Experimentally, WSeS (P3m1) has an optical gap of 1.9 eV (film, 1 layer, 0 K, photoluminescence).
Q: What does HSE06 give for trigonal tungsten sulfoselenide (WSeS) (No. 164)?
A: The theoretical VBM–CBM gap is 1.41 eV.

Q: What does HSE06 give for TlTa3O9 (P21/m)?
A: The theoretical VBM–CBM gap is 3.10 eV.